{"formula": "(001) tetragonal V3Cu2 surface", "sg": "I4/mmm, #139", "case": "20.6 Å film", "xc": "BLYP", "work function [eV]": 3.9}
{"formula": "HfRu2Ge", "sg": "Fm-3m", "case": "Al substituting for Ge, 1 in 8", "xc": "HSE06 hybrid DFT", "ΔE_sub [eV]": -0.6}
{"formula": "rhombohedral Bi2Se3", "sg": "R-3c, #167", "xc": "HSE06 hybrid DFT", "mean atomic volume [Å³ per atom]": 31, "measured": "Bi2Se3 (R-3m): volume = 28.38 Å³/atom (diffraction)"}
{"formula": "rhombohedral RbNa2AcI6", "sg": "R3, #146", "case": "Ti_Ac center, 1 in 4", "xc": "HSE06 hybrid DFT", "calculated occupied-unoccupied gap [eV]": 2.592, "net spin magnetic moment per cell [Bohr magnetons]": 1, "maximum site-projected spin moment [Bohr magnetons]": 0.930}
{"formula": "hexagonal Cr4GeC2As", "sg": "P-6m2, #187", "xc": "OFR2", "remark": "doubtful: it includes the strain energy of another functional's geometry", "enthalpy of formation [eV per atom]": -0.1}
{"formula": "orthorhombic Si7GeSn6", "sg": "Imm2, #44", "case": "neutral V_Sn center (site 2 of 6), 28-atom cell, from the pure elements", "xc": "PET-OMAD-S (machine-learned potential)", "defect formation energy [eV]": 1.7}
{"formula": "Co3AgCu3", "sg": "P63mc", "case": "Mn substituting for Cu (site 1 of 3), 16.7% Mn", "xc": "r2SCAN meta-GGA", "N(E) within ~0.4 eV of EF [states/eV per atom]": 0.499, "spin polarization P close to the Fermi level [%]": -45.18, "net spin magnetic moment per cell [Bohr magnetons]": 14.36, "maximum site-projected spin moment [Bohr magnetons]": 3.384}
{"formula": "rhombohedral HfSc3Zn2Al6", "sg": "R3m, #160", "xc": "r2SCAN meta-GGA", "ρ [g/cm3]": 4.840, "average nearest-neighbor distance ⟨dNN⟩ [angstrom]": 2.760, "a [angstrom]": 5.316, "c-axis length [angstrom]": 25.49, "avg. distance from Sc to its 16 NNs [angstrom]": 3.133, "avg. distance from Hf to its 16 NNs [angstrom]": 3.118}